DFT results

ScAsSe$_{2}$S in Pnma | evGW0 from r2SCAN | E$_{g}$^dir (evGW₀): 1.68 eV
Ge3N4 in P31c | evGW0 from r2SCAN | E$_{g}$^dir (evGW₀): 4.35 eV
cubic boron monoarsenide | evGW0 from r2SCAN | E$_{g}$^dir (evGW₀): 4.42 eV [lab value: smallest direct gap = 4.12 eV (zinc blende, 300 K, spectroscopic ellipsometry)]
wurtzite magnesium telluride in P6$_{3}$mc | evGW0 from r2SCAN | E$_{g}$^dir (evGW₀): 4.24 eV [lab value: band gap = 3.49 eV (β, wurtzite, direct)]
AgAl$_{3}$As$_{2}$Se$_{2}$ in P$\bar{4}$m2 | evGW0 from r2SCAN | E$_{g}$^dir (evGW₀): 2.56 eV
MgGa$_{2}$GeN$_{4}$ in Pc | evGW0 from r2SCAN | E$_{g}$^dir (evGW₀): 4.03 eV
Zn5O8H8Br6 in P-1 | evGW0 from r2SCAN | E$_{g}$^dir (evGW₀): 3.55 eV
AgZnBeAlSe$_{4}$ in I$\bar{4}$ | evGW0 from r2SCAN | E$_{g}$^dir (evGW₀): 3.17 eV
zinc germanium dinitride (ZnGeN$_{2}$) in I$\bar{4}$2d | evGW0 from r2SCAN | E$_{g}$^dir (evGW₀): 3.36 eV [lab value: ZnGeN2 (Pna21): band gap = 3.2 eV (powder, diffuse reflectance at room temperature)]
LiLa$_{3}$Y$_{3}$Al$_{3}$Se$_{14}$ in P1 | evGW0 from r2SCAN | E$_{g}$^dir (evGW₀): 2.90 eV
Cs$_{5}$InPb$_{8}$ in R$\bar{3}$m | evGW0 from r2SCAN | E$_{g}$^dir (evGW₀): 0.92 eV
corundum-type indium sulphide | evGW0 from r2SCAN | E$_{g}$^dir (evGW₀): 1.85 eV [lab value: In2S3 (β, I41/amd): smallest direct gap = 2.0 eV (300 K, optical)]
KSrTiTaO$_{6}$ in Cm | evGW0 from r2SCAN | E$_{g}$^dir (evGW₀): 4.33 eV
wurtzite magnesium sulphide in P6$_{3}$mc | evGW0 from r2SCAN | E$_{g}$^dir (evGW₀): 5.82 eV
lithium metathiogermanate (Li$_{2}$GeS$_{3}$) in Cmc2$_{1}$ | evGW0 from r2SCAN | E$_{g}$^dir (evGW₀): 4.84 eV
Be$_{3}$GeP$_{2}$S$_{2}$ in P$\bar{4}$m2 | evGW0 from r2SCAN | E$_{g}$^dir (evGW₀): 3.18 eV